Computed values

Experiment gives YbO (Fm-3m) a band gap of 0.25 eV (film, optical absorption).
Q: What does HSE06 give for rock-salt YbO (remark: 4f levels left out)?
A: The calculated Eg is 5.04 eV.

Q: What does PBE+D3(BJ) give for a neutral native Te interstitial (Te_i) in ZrTe2 (P-3m1, #164) (27-atom cell)?
A: The maximum host-atom displacement Δr_max is 0.383 Å.

Task: estimate the r2SCAN result for a thin film exposing the (11-20) face of HfWC (about 8 Å thick).
Answer: calculated Eg 0.00 eV

As measured, Al2Au (Fm-3m) has a volume of 18.00 Å³/atom (diffraction).
Q: What does PBEsol give for purple gold (Al2Au)?
A: The cell volume per atom is 18.0 Å³/atom.

Q: What does LDA give for substitutional Sb on the W site (SbW) in WMoSe2Te2 (P3m1, #156) (1 in 4)?
A: The calculated ε(lowest unoccupied) − ε(highest occupied) is 0.000 eV.

Q: What does PBEsol give for the (001) face of monoclinic HfO2 (P21/c, #14) (5.2 Å film) (remark: doubtful: the cells may differ in a second way, such as a distortion that only some of them made, so their differences needn't come from the stated change)?
A: The ionisation energy is 7.16 eV.

Task: estimate the PBEsol result for the (010) face of Al4P2AsSb (Cm, #8) (4.1 Å film).
Answer: calculated lowest direct bandgap 2.028 eV

Task: estimate the PBEsol result for VNbS4 (Cmmm, #65).
Answer: a-axis lattice constant 8.217 Å, b 8.279 Å, length of lattice vector c 3.216 Å, calculated density 4.131 g/cm^3, ⟨dNN⟩ 2.331 Å and minimum interatomic distance 2.290 Å

Q: What does PET-OMat-S (machine-learned potential) give for a neutral S vacancy in a sheet of WS2 (36-atom cell, S-rich)?
A: The defect formation enthalpy ΔHf is 3.03 eV.

When Cu (fcc, Fm-3m) is measured, the vacancy formation energy is 1.28 eV.
Q: What does EAM (force field) give for a neutral single vacancy (VCu) in hcp Cu (under +2% of biaxial strain in the (0001) plane, 36-atom cell, from the pure elements)?
A: The defect formation enthalpy ΔHf is 1.28 eV.

Task: estimate the PBEsol result for the (100) face of InAl2PAs2 (I-4m2, #119) (4.1 Å film).
Answer: conduction band minimum below the vacuum level 3.77 eV

In the lab, HgTe (F-43m) shows a shear modulus of 14.7 GPa, a Young's modulus of 39.4 GPa (290 K, Hill average from single-crystal stiffnesses), a C11 of 54.8 GPa (zincblende, 290 K), a C12 of 38.1 GPa (zincblende, 290 K), a C44 of 20.5 GPa (zincblende, 300 K) and a Poisson's ratio of 0.344 (isotropic average of measured elastic constants).
Task: estimate the PBEsol+D3(BJ)-ATM result for cubic HgTe (F-43m, #216) (remark: doubtful: the k-mesh, or the interpolation on it, may be too coarse).
Answer: Hill shear modulus 12.42 GPa, Hill Young's modulus EH 34.25 GPa, elastic modulus C11 55.93 GPa, elastic modulus C12 42.91 GPa, elastic modulus C44 19.10 GPa and VRH Poisson's ratio 0.379

Task: estimate the HSE06 result for a (100) film of Sr4As2O (about 7 Å thick (on the ordered crystal's own axes), with Ca for the outermost Sr) (remark: doubtful: the step to a band edge, which was taken from another method's bands, may not hold here).
Answer: workfunction 3.12 eV

Task: estimate the r2SCAN result for the (100) face of GeTiO4 (P-421m, #113) (4.6 Å film).
Answer: γ_surf 0.98 J/m2

Q: What does revPBE+D3(BJ) give for a neutral F interstitial in 4H-SiC (P63mc) (32-atom cell, C-rich) (remark: doubtful: it includes the strain energy of another functional's geometry)?
A: The defect formation enthalpy ΔHf is 2.25 eV.

Q: What does LDA give for the (100) face of MnFeGe2 (P21, #4) (4.6 Å film)?
A: The workfunction is 4.70 eV.

Q: What does PBE give for substitutional N on the C site (NC) (5-fold site) in InAl3C3 (P-6m2, #187) (16.7% N)?
A: The electronic DOS in a window of about ±0.4 eV centered on the Fermi energy is 0.206 states/eV per atom.

Task: estimate the PET-OMAD-S+D3(BJ) (machine-learned potential) result for a two-dimensional (2D) nanosheet of 6H-CdI2 (P3m1, #156) (3 layers).
Answer: cleaving energy 0.37 J/m2

Q: What does PET-OMat-S (machine-learned potential) give for the (010) face of WMo2AlN4 (Cm, #8) (4.6 Å film)?
A: The γ_surf is 1.22 J/m2.

Task: estimate the PBEsol result for the (10-11) face of Li6TeO6 (R-3, #148) (10.0 Å film) (remark: doubtful: it includes the strain energy of another functional's geometry).
Answer: γ_surf 0.50 J/m2

Q: What does PBEsol give for substitutional Ga on the Al site (GaAl) (14-fold site) in PtNi2Al3 (Cmmm, #65) (8.33% Ga)?
A: The electronic DOS in a window of about ±0.4 eV centered on the Fermi energy is 0.382 states/eV per atom.

Task: estimate the PET-OMat-S (machine-learned potential) result for the (100) face of La3Pb7 (Cmmm, #65) (9.5 Å film).
Answer: γ_surf 0.55 J/m2

Task: estimate the vdW-DF-cx result for a two-dimensional (2D) nanosheet of SnSi3H.
Answer: ionisation energy 4.76 eV

Measurements on bulk GaSe (P63/mmc) find a smallest direct gap of 1.97 eV (powder, diffuse reflectance).
Q: What does HSE06@PBE give for a two-dimensional (2D) nanosheet of beta-GaSe (P63/mmc, #194) (3 layers)?
A: The calculated lowest direct bandgap is 2.023 eV.